Calculated properties

At the LDA level, Co2B (space group I4/mcm) shows a spin magnetic moment μS on the cobalt atom of 0.78 Bohr magnetons. Experiment gives Co2B (I4/mcm) an ordered moment of 0.76 μB (tetragonal I4/mcm, for Co, magnetization). At the r2SCAN level, Co2TiGa (space group Fm-3m) shows an enthalpy of formation of -0.5 eV per atom. Measurements on Co2TiGa (Fm-3m) find a formation enthalpy of -217 kJ/mol (give or take 0.027, at 298 K, by direct synthesis calorimetry).